Computed values

LDA run on ZrTi3Si8 (C222) finished: calculated band gap E_g = 0.00 eV
HSE06@PBE run on BAl3As4 (Amm2) finished: calculated band gap E_g = 1.15 eV
PBE0 run on LiCuFBr (R3m) finished: calculated band gap E_g = 3.07 eV
HSE06@PBE run on BeCd2MgSe4 (Pmm2) finished: calculated band gap E_g = 2.37 eV
HSE06@PBE run on GaAlO3 (R32), (10-10) biaxial strain, ε = -2.4% finished: calculated band gap E_g = 5.72 eV; vs lab value: GaAlO3 (alloy, R-3c): band gap = 6.45 eV (film, XPS energy-loss onset)
HSE06@PBE run on Li3PO4 (lithium phosphate) (Pnma), (001) biaxial strain, ε = -2% finished: calculated band gap E_g = 7.90 eV; vs lab value: unstrained Li3PO4 (γ, Pnma): band gap = 8.0 eV (single crystal)
PBEsol run on Ge2SeTe (Cm), (010) biaxial strain, ε = +1% finished: calculated band gap E_g = 0.35 eV
HSE06@PBE run on InAl2P3 (I-4m2), lattice parameters set to InAl2As3 values finished: calculated band gap E_g = 2.29 eV
HSE06@PBE run on GaB4P5 (Cm) finished: calculated band gap E_g = 1.16 eV
r²SCAN run on Ga2AlP3 (P3m1), (0001) biaxial strain, ε = +2% finished: calculated band gap E_g = 1.78 eV
revTPSS run on ZrV5CN5 (P3m1), (0001) biaxial strain, ε = +1% finished: calculated band gap E_g = 0.00 eV
r²SCAN0 run on SnGeSiO6 (P2) finished: calculated band gap E_g = 5.66 eV